DFT results

ceria (CeO2) by r2SCAN0 → calculated band-gap energy 4.67 eV [expt.: band gap 3.2 eV (approximate value)]
barium strontium tin oxide BaSr2SnO [P4/mmm] by PBEsol → calculated band-gap energy 0.00 eV
Cd3MgS4 [R3m] by HSE06 → calculated band-gap energy 2.46 eV
intermetallic Ti6HfAl [P-6m2], 1:1 superlattice by HSE06 → calculated band-gap energy 0.00 eV
intermetallic Ba3SrCa4Sn4 [Pm] by vdW-DF-C09 → calculated band-gap energy 0.34 eV
LaDyCo4B2C2 [Amm2], 1:1 superlattice by r2SCAN (remark: not the ground state) → calculated band-gap energy 0.00 eV
cubic perovskite SrGeO3 by LDA (remark: doubtful: the gap is so narrow that the bands may be crossed or inverted) → calculated band-gap energy 0.08 eV [expt.: band gap 2.7 eV (cubic perovskite)]
Pd2Pb2SeS [Pc], 2 + 2 superlattice by HSE06 → calculated band-gap energy 0.00 eV
intermetallic Ba2La4FeCo [R3m], 2:2 superlattice by PBEsol → calculated band-gap energy 0.00 eV
NbS2H [R3m] by LDA → calculated band-gap energy 1.40 eV
NaLiB2C2 [P-3m1], 1:1 superlattice by r2SCAN → calculated band-gap energy 1.30 eV
tantalum niobium arsenide TaNbAs4 [P2/c], 2:2 superlattice by LAK → calculated band-gap energy 0.00 eV